Simulation summary

[AM05] SnSr₂O₄ (space group #64), point defect Cd_Sr, 1 out of 8: calculated width of the largest electronic gap close to EF = 2.351 eV, calculated occupied-unoccupied gap = 2.351 eV; vs expt.: undoped SnSr2O4 (Cmce): optical gap = 4.6 eV (roughly, at an unstated temperature, by optical absorption)
[DD-RSH-CAM] Sc5Al3N8 (space group P4mm): calculated width of the largest electronic gap close to EF = 1.613 eV, calculated occupied-unoccupied gap = 1.613 eV